* La2Ni2In in P4/mbm, +1.12% shear strain between [100] and [001]: DFT (PBEsol) mean nearest-neighbour (NN) spacing 2.777 Å, smallest first-neighbour distance of nickel 2.573 Å, longest Ni–neighbour distance in the first coordination sphere 2.987 Å
* PbCdSeTe in Amm2, at 2 GPa: DFT (PBEsol) computed band gap 0.0 eV
* CuBiSeO in P4/nmm, no. 129, -0.8% uniaxial strain along [100]: DFT (PBE) total energy per atom referenced to zero strain 0.504 meV/atom
* ordered Ge0.5Si0.5O2 in P21/c, no. 14, -1.5% uniaxial strain along [001]: DFT (PBEsol) longest Si–neighbour distance in the first coordination sphere 1.834 Å, ⟨ε⊥⟩ 0.418 %
* AlNiCoTi in P4mm, no. 99: r2SCAN meta-GGA density of states within about 0.2 eV of the Fermi energy 0.442 states/eV per atom, average Fermi velocity 4.242 10⁵ m/s, spin polarisation near the Fermi level 38.09 %, maximum spin magnetic moment on a single atom 1.254 μB
* Ga2AlN3 in R3: HSE06@PBE computed band gap 3.7 eV [lab value: Ga2AlN3 (alloy, P63mc): band gap = 4.09 eV (film, photoluminescence peak)]
* Nb2AsP in Pc: DFT (PBE) smallest first-neighbour distance of phosphorus 2.559 Å, longest P–neighbour distance in the first coordination sphere 2.609 Å
* SnNiAg2 in F-43m, no. 216: LAK density of states within about 0.2 eV of the Fermi energy 0.378 states/eV per atom, average Fermi velocity 8.924 10⁵ m/s
* ordered In0.5Ga0.5Se0.75Te0.25 in P3m1, no. 156, +1% biaxial strain in the (0001) plane: PBE+D3(BJ) a 4.005 Å, c lattice constant 16.49 Å, volumetric mass density 5.319 g cm⁻³, mean nearest-neighbour (NN) spacing 2.613 Å, smallest first-neighbour distance of tellurium 2.795 Å, longest Te–neighbour distance in the first coordination sphere 2.795 Å
* Pt3Co3Fe2 in P-4m2, no. 115: RPBE net magnetization 1.5 μ_B/atom
* ordered Ba0.5Sr0.5HfO3 in Pmm2, no. 25, at 3 GPa: r2SCAN meta-GGA (remark: doubtful) reciprocal of the direction-averaged inverse hole effective mass 1.242 m0
* Y3Fe13Si2 in P6/mmm: DFT (PBE) net magnetization 1.4 μ_B/atom
* BSb in F-43m: r2SCAN meta-GGA (remark: doubtful: the k-points may have missed a band edge, or a crossing of bands) CBM effective mass 0.33 m0
* Na3PS4 in P-421c, no. 114, at 1.5 GPa: AM05 computed direct band gap 2.001 eV [lab value: Na3PS4 (P-421c) at ambient pressure: band gap = 4.05 eV (powder, UV-vis diffuse reflectance)]
* Cd2Hf in P63/mmc, no. 194: PET-MAD-S 1.6 (machine-learned potential) mean atomic volume 21 A^3/atom
* SbNbTe4 in Cmmm, no. 65: r2SCAN meta-GGA density of states within about 0.2 eV of the Fermi energy 0.397 states/eV per atom